First-principles data

formula & symmetry & measured & functional & result \\
\hline
Ba3MgNb2O9 & P-3m1 & a = 5.774, c = 7.087 Å (diffraction) & HSE06+D3 & a-axis lattice constant 5.712 angstrom; c-axis length 7.013 angstrom \\
W18O49 & P2/m & a = 18.318, b = 3.783, c = 14.028 Å (diffraction structure refinement, on the paper's own axes) & optB86b-vdW & a-axis lattice constant 14.100 angstrom; length of lattice vector b 3.803 angstrom; c-axis length 17.780 angstrom; angle β between lattice vectors a and c 110.58 degrees \\